[HSEsol] AgTlTe (Pnma): calculated least direct gap = 0.97 eV, density = 8.97 g/cm³, energy above competing phases = -14 meV/atom
[HSE06] OsCs₂O₄Cl₂ (P-4): calculated least direct gap = 1.94 eV
[HSE06] TlBiCdTe3 (Cmcm): calculated least direct gap = 1.37 eV
[HSE06] InPb₂IBr₄ (I4/mcm): calculated least direct gap = 2.50 eV
[HSE06] GaSi2Se (P-3m1): calculated least direct gap = 1.66 eV
[HSE06] Li3TaO4 (Pmn21): calculated least direct gap = 7.21 eV, density = 4.90 g/cm³, energy above competing phases = 29 meV/atom [expt.: Li3TaO4 (alloy, Fm-3m): smallest direct gap = 4.95 eV (diffuse reflectance)]
[PBE] Be₂SO₄F₂ (I-42d): calculated least direct gap = 6.86 eV
[HSE06] Y₃Ca₂K₃Se₈ (Pm): calculated least direct gap = 2.12 eV
[HSE06] Cd₃AsI₃ (P3m1): calculated least direct gap = 0.36 eV
[HSE06] beta-lead(II) oxide: calculated least direct gap = 3.16 eV [expt.: PbO (P4/nmm): smallest direct gap = 2.84 eV (300 K, optical absorption)]
[r2SCAN+rVV10] MoHg₃O₆ (P-1): calculated least direct gap = 1.17 eV
[HSE06] RbSb₄O₆I (P6/mmm): calculated least direct gap = 3.78 eV, density = 4.59 g/cm³, energy above competing phases = 24 meV/atom
[HSE06] HfMgF₆ (R-3): calculated least direct gap = 9.86 eV
[PBE] NaI4Br5 (I-4): calculated least direct gap = 1.65 eV
[HSE06] Rb2K2O(O2) (Pmmm): calculated least direct gap = 3.14 eV
[HSE06] WAlGdO₆ (P-31c): calculated least direct gap = 4.70 eV, density = 7.13 g/cm³